Computed values

Task: estimate the PET-OMAD-S (machine-learned potential) result for BeMgGe2P4 in I-4.
Answer: mean atomic volume 19.5 A^3/atom

Q: What does r2SCAN give for rhombohedral NaOH in R3m, rhombohedral?
A: The mean atomic volume is 9.7 A^3/atom.
Measurements on NaOH (P21/m) find a volume of 10.98 Å³/atom (diffraction).

Task: estimate the r²SCAN+D3(BJ) result for triclinic C6H11NSe5 in P1, triclinic (at 2 GPa).
Answer: mean atomic volume 11.4 A^3/atom

Task: estimate the SevenNet-l3i5 (machine-learned potential) result for tetragonal Co4N3 in I4/mmm, tetragonal.
Answer: mean atomic volume 8.7 A^3/atom

Task: estimate the r2SCAN result for CaPdSn6 in P4/mmm.
Answer: mean atomic volume 27.9 A^3/atom

Q: What does PBEsol give for HfNi6Ge6 in P6/mmm?
A: The mean atomic volume is 13.1 A^3/atom.

Task: estimate the LDA result for TaTi3Bi2P2 in P3m1.
Answer: mean atomic volume 18.0 A^3/atom

Q: What does r²SCAN-L give for tetragonal Sc2YSiC in P4/mmm, tetragonal?
A: The mean atomic volume is 18.8 A^3/atom.

Task: estimate the PBEsol result for HfTi2Se6 in C2/m (-0.8% biaxial strain in the (001) plane).
Answer: mean atomic volume 22.8 A^3/atom

Q: What does SevenNet-l3i5 (machine-learned potential) give for trigonal Zn2CdSe2Te in P3m1, trigonal?
A: The mean atomic volume is 27.6 A^3/atom.

Task: estimate the r2SCAN result for rhombohedral Co3U in R-3m, rhombohedral (+1.5% biaxial strain in the (0001) plane).
Answer: mean atomic volume 13.1 A^3/atom

Task: estimate the r²SCAN+rVV10 result for rhombohedral Ge2SiC in R-3m, rhombohedral (at 0.5 GPa).
Answer: mean atomic volume 17.7 A^3/atom

Q: What does rev-vdW-DF2 give for S2I in C2/m?
A: The mean atomic volume is 26.8 A^3/atom.

Task: estimate the PBEsol result for PdNi2Si2 in I4/mmm.
Answer: mean atomic volume 12.8 A^3/atom

Q: What does HSE06+D3(BJ) give for orthorhombic ZrSPo in Pnma, orthorhombic (+3% uniaxial strain along [100])?
A: The mean atomic volume is 26.6 A^3/atom.

Q: What does PET-OMAD-S (machine-learned potential) give for orthorhombic AlGa6NSb6 in Imm2, orthorhombic?
A: The mean atomic volume is 25.1 A^3/atom.